As measured, unstrained AuTa3 (Pm-3n) has a volume of 17.78 Å³/atom (diffraction). HSE12s gives A15 AuTa3 (Pm-3n) (-0.5% uniaxial strain along [001]) a V/N of 17.7 A^3/atom.
DFT-PBEsol predicts that Ag3Y2Ba (P4/mmm) has a V/N of 25.5 A^3/atom.
Experimentally, unstrained AlCu2Ti (Fm-3m) has a volume of 13.66 Å³/atom (diffraction). PET-OMAD-S (machine-learned potential) gives Heusler AlCu2Ti (+2% biaxial strain in the (110) plane) a V/N of 13.5 A^3/atom.
r2SCAN+rVV10 predicts that CoNiAs (P4/nmm) has a V/N of 12.0 A^3/atom.
r2SCAN+rVV10 gives NiHfY (P4/nmm) a V/N of 21.2 A^3/atom.
In experiments on CdS (F-43m), the volume is 24.81 Å³/atom (diffraction). DFT-r2SCAN gives zinc-blende CdS a V/N of 25.5 A^3/atom.
DFT-r2SCAN gives Ta2Ti2GeSi (P4mm) a V/N of 15.8 A^3/atom.
DFT-PBEsol gives WVTi2N2 (P4mm) a V/N of 11.9 A^3/atom.
B1WC predicts that ScInSe2 (P63/mmc) (-1% biaxial strain in the (0001) plane) has a V/N of 23.9 A^3/atom.
r2SCAN+rVV10 gives Al2In2Te3S3 (Cm) a V/N of 27.9 A^3/atom.
As measured, PtMn (P4/mmm) has a volume of 14.66 Å³/atom (diffraction). MS-PBEl predicts that PtMn (P4/mmm) has a V/N of 14.4 A^3/atom.
In experiments on unstrained TeO2 (P41212), the volume is 14.66 Å³/atom (diffraction). DFT-r2SCAN predicts that α-TeO2 (P41212) (+2.4% uniaxial strain along [100]) has a V/N of 15.1 A^3/atom.
DFT (LDA) gives Zr2HfS3Te3 (Cm) a V/N of 24.4 A^3/atom.
MS-PBEl gives NaAlPb2O6 (R3) a V/N of 12.6 A^3/atom.
DFT-r2SCAN predicts that AlZnIrTi (F-43m) has a V/N of 14.3 A^3/atom.
optB88-vdW gives La2Rh (Fm-3m) a V/N of 29.3 A^3/atom.